Computed values

With HISS, we obtain for the point defect W_Hg in wurtzite-stannite Cu₂HgSiSe₄ (site fraction 1/4) a calculated largest spacing between adjacent energy levels near the Fermi level of 0.401 eV, a calculated HOMO-LUMO gap of 0.401 eV, a net spin magnetic moment per cell of 2 μB and a largest local spin magnetic moment μ_spin of 1.181 μB. With r2SCAN, we obtain for As substituting for S in Rb2NiS2 in Immm (12.5% As) (remark: doubtful) a calculated largest spacing between adjacent energy levels near the Fermi level of 0.503 eV. Calculations on the neutral point defect Se_Ag in monoclinic Rb₂ThAg₂Se₄ in C2/m (27 atoms per supercell) with HSE06 yield a calculated largest spacing between adjacent energy levels near the Fermi level of 1.831 eV and a calculated HOMO-LUMO gap of 0.000 eV. Experimentally, BaTiO3 (P4mm) has a band gap of 3.3 eV (n-type). Calculations on orthorhombic BaTiO₃ in Amm2 with HSE06 yield a calculated largest spacing between adjacent energy levels near the Fermi level of 3.878 eV and a calculated HOMO-LUMO gap of 3.878 eV. Calculations on the point defect In_Pb in monoclinic SrPb₂Te₃ in C2/m (site fraction 1/10) with r2SCAN+rVV10 yield a calculated largest spacing between adjacent energy levels near the Fermi level of 0.843 eV and a calculated HOMO-LUMO gap of 0.000 eV. Calculations on orthorhombic Cd₂ZnO₃ in Imm2 with HSE06 yield a calculated largest spacing between adjacent energy levels near the Fermi level of 1.283 eV and a calculated HOMO-LUMO gap of 1.283 eV. Calculations on trigonal Al₆P₃AsSb₂ in P3m1 with PBE0 yield a calculated largest spacing between adjacent energy levels near the Fermi level of 1.544 eV and a calculated HOMO-LUMO gap of 1.544 eV. Experimentally, undoped BeO (wurtzite, P63mc) has a band gap of 10.6 eV. With DSH, we obtain for the neutral point defect Heᵢ in hexagonal BeO in P6₃/m (36 atoms per supercell) a calculated largest spacing between adjacent energy levels near the Fermi level of 10.95 eV and a calculated HOMO-LUMO gap of 10.95 eV. With r2SCAN, we obtain for In3Al5PAs7 in Cm a calculated largest spacing between adjacent energy levels near the Fermi level of 1.133 eV and a calculated HOMO-LUMO gap of 1.133 eV. With LDA, we obtain for the point defect C_N (site 1 of 6) in monoclinic ordered In₀.₆₂₅Al₀.₃₇₅N in Pm (site fraction 1/16) a calculated largest spacing between adjacent energy levels near the Fermi level of 0.780 eV and a calculated HOMO-LUMO gap of 0.000 eV. With HISS, we obtain for the neutral point defect V_O (site 5 of 8) in monoclinic Mg₃In₂SnO₈ in Cm (28 atoms per supercell) (remark: doubtful) a calculated largest spacing between adjacent energy levels near the Fermi level of 1.959 eV. Calculations on rocksaline MgMoN₂ with HSE06 yield a calculated largest spacing between adjacent energy levels near the Fermi level of 1.215 eV and a calculated HOMO-LUMO gap of 1.215 eV. With HSE06, we obtain for tetragonal In₂Al₅Sb₇ in I4̄m2 a calculated largest spacing between adjacent energy levels near the Fermi level of 1.582 eV and a calculated HOMO-LUMO gap of 1.582 eV. With HSE06, we obtain for the point defect S_O (site 3 of 3) in monoclinic NaPb₂O₆I in P2₁/c (site fraction 1/24) a calculated largest spacing between adjacent energy levels near the Fermi level of 3.543 eV and a calculated HOMO-LUMO gap of 3.543 eV. With HSE06, we obtain for the point defect Si_As (site 1 of 4) in orthorhombic ordered Ga₀.₈₇₅Al₀.₁₂₅As in Cmm2 (site fraction 1/16) a calculated largest spacing between adjacent energy levels near the Fermi level of 1.435 eV and a calculated HOMO-LUMO gap of 0.000 eV. Calculations on the neutral point defect V_Te (site 2 of 3) in orthorhombic ordered Mg₀.₂₅Hg₀.₇₅Te in Pmn2₁ (32 atoms per supercell) with HSE06 yield a calculated largest spacing between adjacent energy levels near the Fermi level of 1.280 eV and a calculated HOMO-LUMO gap of 1.280 eV. Calculations on the point defect Co_Cu in orthorhombic YCuSnS₃ in Ama2 (site fraction 1/6) with HSE06 yield a calculated largest spacing between adjacent energy levels near the Fermi level of 1.620 eV, a calculated HOMO-LUMO gap of 1.620 eV, a net spin magnetic moment per cell of 2 μB and a largest local spin magnetic moment μ_spin of 1.868 μB. Calculations on the neutral point defect V_O (site 2 of 2) in rhombohedral MnZnTi₂O₆ in R3 (40 atoms per supercell) with HSE06 yield a calculated largest spacing between adjacent energy levels near the Fermi level of 1.903 eV, a calculated HOMO-LUMO gap of 1.903 eV, a net spin magnetic moment per cell of 20 μB and a largest local spin magnetic moment μ_spin of 4.328 μB. Calculations on Mg11ScB4N12 in Cm (far pair) with HSE06 yield a calculated largest spacing between adjacent energy levels near the Fermi level of 1.604 eV and a calculated HOMO-LUMO gap of 1.604 eV. Calculations on the point defect Ni_Ag (site 2 of 2) in tetragonal Ag₂GaBO₄ in I4̄ (doped with 12.5% nickel) with r2SCANh yield a calculated largest spacing between adjacent energy levels near the Fermi level of 0.554 eV, a calculated HOMO-LUMO gap of 0.416 eV, a net spin magnetic moment per cell of 1.002 μB and a largest local spin magnetic moment μ_spin of 1.049 μB. Calculations on the point defect Se_S (site 2 of 3) in monoclinic P₂S₅ in C2/c (site fraction 1/40) with rVV10 (remark: doubtful: the cell isn't fully relaxed) yield a calculated largest spacing between adjacent energy levels near the Fermi level of 1.274 eV and a calculated HOMO-LUMO gap of 1.274 eV. With HSE06, we obtain for the neutral point defect V_Ca (8-fold site) in triclinic Ca₂AlGeAs in P1̄ (30 atoms per supercell) a calculated largest spacing between adjacent energy levels near the Fermi level of 0.258 eV and a calculated HOMO-LUMO gap of 0.000 eV. In experiments on Mg2Ge (Fm-3m), the band gap is 0.57 eV (0 K, indirect). Calculations on antifluorite Mg₂Ge in Fm3̄m with HSE06 yield a calculated largest spacing between adjacent energy levels near the Fermi level of 0.572 eV and a calculated HOMO-LUMO gap of 0.572 eV. With HSE06, we obtain for the point defect Bi_Ba in tetragonal BaWO₄ (site fraction 1/4) a calculated largest spacing between adjacent energy levels near the Fermi level of 3.897 eV, a calculated HOMO-LUMO gap of 1.183 eV, a net spin magnetic moment per cell of 1 μB and a largest local spin magnetic moment μ_spin of 0.460 μB. In the lab, undoped TeO2 (P41212) shows a band gap of 3.58 eV (powder, 295 K, diffuse reflectance). Calculations on the point defect Zr_Te in α-TeO₂ (site fraction 1/8) with B3LYP yield a calculated largest spacing between adjacent energy levels near the Fermi level of 4.363 eV and a calculated HOMO-LUMO gap of 4.363 eV. When undoped NiMoO4 (P2/c) is measured, the band gap is 1.7 eV (polycrystal, 295 K, optical reflectance edge). With PBEsol, we obtain for the point defect Bi_Ni in wolframite-type NiMoO₄ in P2/c (site fraction 1/4) (remark: not the ground state) a calculated largest spacing between adjacent energy levels near the Fermi level of 0.337 eV and a calculated HOMO-LUMO gap of 0.000 eV. With r2SCAN, we obtain for the neutral point defect Oᵢ in monoclinic InGa₂P₃ in P2 (24 atoms per supercell) a calculated largest spacing between adjacent energy levels near the Fermi level of 1.553 eV and a calculated HOMO-LUMO gap of 1.553 eV. With PBEsol, we obtain for the neutral point defect V_Cu in rhombohedral Fr₃Cu₃As₂ in R3̄m (32 atoms per supercell) a calculated largest spacing between adjacent energy levels near the Fermi level of 0.675 eV and a calculated HOMO-LUMO gap of 0.000 eV. Calculations on the point defect Cd_Hg in orthorhombic ordered Hg₀.₂₅Zn₀.₇₅Se in Pmn2₁ (site fraction 1/4) with HSE06 yield a calculated largest spacing between adjacent energy levels near the Fermi level of 1.769 eV and a calculated HOMO-LUMO gap of 1.769 eV. With DD-PBE0, we obtain for Bi2Pt2O7 in Fd-3m a calculated largest spacing between adjacent energy levels near the Fermi level of 1.660 eV and a calculated HOMO-LUMO gap of 1.660 eV. With LDA, we obtain for the point defect Sc_La in rhombohedral LaBi₂AlO₆ in R3 (site fraction 1/4) a calculated largest spacing between adjacent energy levels near the Fermi level of 2.730 eV and a calculated HOMO-LUMO gap of 2.730 eV. Calculations on rhombohedral Na₂TlSbI₆ in R3 with HSE06 yield a calculated largest spacing between adjacent energy levels near the Fermi level of 2.439 eV and a calculated HOMO-LUMO gap of 2.439 eV.